Crystal & Symmetry & System & Functional & Remark & Largest spin moment on one atom [μB] & lab value \\
\hline
Mg26MnSe27 & F-43m & - & PBEsol+U & - & 4.556 & - \\
monoclinic CuNaPRb & P2₁/m & Va(P) (q = 0), 32-atom simulation cell & HSE06 & doubtful: the result may have an error that comes from the set-up or the analysis & 0.033 & - \\
perovskite O₃ScV & - & - & PBEsol & - & 1.508 & - \\
tetragonal CrF₅Rb₂ & P4/mmm & - & PBEsol & - & 2.459 & - \\
monoclinic Ag₂Mo₃O₁₆Te₃ & C2 & Va(O) (q = 0) (site 3 of 8), 24-atom simulation cell & r2SCANh & doubtful: differences from other cells or methods may come from unequal k-meshes, smearings or other settings & 0.529 & - \\
monoclinic LaMoO₄ & C2/c & - & HSE06 & - & 0.554 & - \\
monoclinic wolframite-type copper(II) tungstate (001) & - & film 7.5 angstroms in thickness & AM05 & not the ground state; doubtful: the smearing may have much effect on the result & 0.004 & - \\
orthorhombic Hf₂O₈TiW & Cmm2 & - & r2SCAN & - & 0.829 & - \\
trigonal CoCu₂Ni₃ & P3m1 & - & HISS & doubtful: the cells may be in different spin or electronic states, so their differences needn't come from the stated change & 1.863 & - \\
NdSF & P4/nmm & (001) surface, 6.8 Å film & PBEsol & - & 3.000 & - \\
tetragonal Cl₆Cs₂CuMn (100) & I4/mmm & film 3.6 angstroms in thickness & r2SCAN & - & 3.741 & - \\
monoclinic Mn₂Se₃V & Pm & - & rVV10 & - & 3.249 & - \\
monoclinic Cl₆HOs & C2/m & - & LDA & - & 0.001 & - \\
spinel Cu₂GeO₄ & - & - & r2SCAN+rVV10 & - & 0.687 & ordered moment 0.89 μB (for Cu, 2 K, neutron powder diffraction) \\
cubic AuNTi₃ & Pm3̄m & - & HSE06 & - & 0.286 & - \\
rhombohedral MgNi₄O₈ & R3̄m & - & optPBE-vdW & not the ground state & 1.520 & - \\
V2TiMoS8 & Pmm2 & - & HSE06+D3(BJ) & - & 1.038 & - \\
alpha-BFO & - & - & LDA & - & 3.514 & ordered moment 4.11 μB (rhombohedrally distorted perovskite, single crystal, for Fe) \\
CoPdNi2 & P3m1 & - & HSE06 & doubtful: the cells may be in different spin or electronic states, so their differences needn't come from the stated change & 1.933 & - \\
tetragonal PuOF (plutonium oxyfluoride) & P4/nmm & (100) surface, film 5.9 angstroms in thickness & PBEsol & - & 4.221 & - \\
monoclinic F₅H₂K₂MnO & P2₁/m & - & r2SCAN+rVV10 & not the ground state & 3.427 & - \\
orthorhombic O₅TiV₂ (001) & Cmcm & film 9.7 angstroms in thickness & r2SCAN & doubtful: the result may have an error that comes from the set-up or the analysis & 1.559 & - \\
rhombohedral CrLiSe₂ (112̄0) & R3̄m & film 7.3 angstroms in thickness & HSE06 & - & 3.199 & - \\
trigonal CsFeO₈S₂ & P3̄ & Va(S) (q = 0), 36-atom simulation cell & HSE06 & not the ground state & 4.226 & - \\